| Compound | Space group | Method | Result | measured |
|---|---|---|---|---|
| marcasite LiO2 | - | HSE06 hybrid DFT | volume per atom 9.4 A^3/atom | volume 9.61 Å³/atom (diffraction) |
| Bi2Se2S | R-3m, #166 | HSE06+D3 | magnetic moment per atom 0.00 μB/atom | - |